Computed values

1. Sr4ZnCuO6 [C2/m]: TASK net spin moment 0.08 Bohr magnetons per atom
2. Fe3Ge [Fm-3m], +2.4% uniaxial strain along [111]: WC net spin moment 1.55 Bohr magnetons per atom [measured: unstrained Fe3Ge (Fm-3m): saturation moment per atom 1.323 μB (saturation magnetisation)]
3. orthorhombic AgCo2Zr2 [Immm, no. 71]: GGA-PBEsol net spin moment 0.05 Bohr magnetons per atom
4. L12 Co3Ti: r2SCAN+rVV10 (remark: doubtful) net spin moment 0.69 Bohr magnetons per atom
5. orthorhombic Co4Pd3Ni [C222, no. 21]: GGA-PBEsol net spin moment 1.11 Bohr magnetons per atom
6. cubic Mn7Co [Fm-3m, no. 225]: HSE12 (remark: doubtful) net spin moment 4.13 Bohr magnetons per atom
7. orthorhombic PtRhFeV [Pmmm, no. 47], uniaxial strain ε = +1% along [001]: TM (remark: doubtful) net spin moment 0.44 Bohr magnetons per atom
8. tau-MnAl [P4/mmm]: HISS net spin moment 2.05 Bohr magnetons per atom
9. tetragonal Fe2SrS4 [I4/m, no. 87], lattice fixed to that of BaFe2S4: HSE03 net spin moment 0.00 Bohr magnetons per atom
10. Li2CoSnO4 [P2/m]: SOGGA net spin moment 0.38 Bohr magnetons per atom
11. tetragonal CuPdMnGe2 [I-4m2, no. 119]: GGA-PBEsol net spin moment 0.71 Bohr magnetons per atom
12. cubic GaCo2Fe [Fm-3m, no. 225]: rSCAN net spin moment 1.29 Bohr magnetons per atom [measured: saturation moment per atom 1.29 μB (at 4.2 or 5 K)]
13. rhombohedral PrNaSe2 [R-3m, no. 166]: GGA-PBEsol net spin moment 0.50 Bohr magnetons per atom
14. rhombohedral ZrMnO3 [R-3, no. 148]: optB88-vdW net spin moment 0.00 Bohr magnetons per atom
15. χ-Co3W, ε = -3% along [0001], all other strain components zero: WC net spin moment 0.17 Bohr magnetons per atom
16. InCo2Cr Heusler alloy, lattice fixed to that of TiCo2In: r2SCAN meta-GGA net spin moment 1.15 Bohr magnetons per atom [measured: unstrained InCo2Cr (Heusler, Fm-3m): saturation moment per atom 0.275 μB]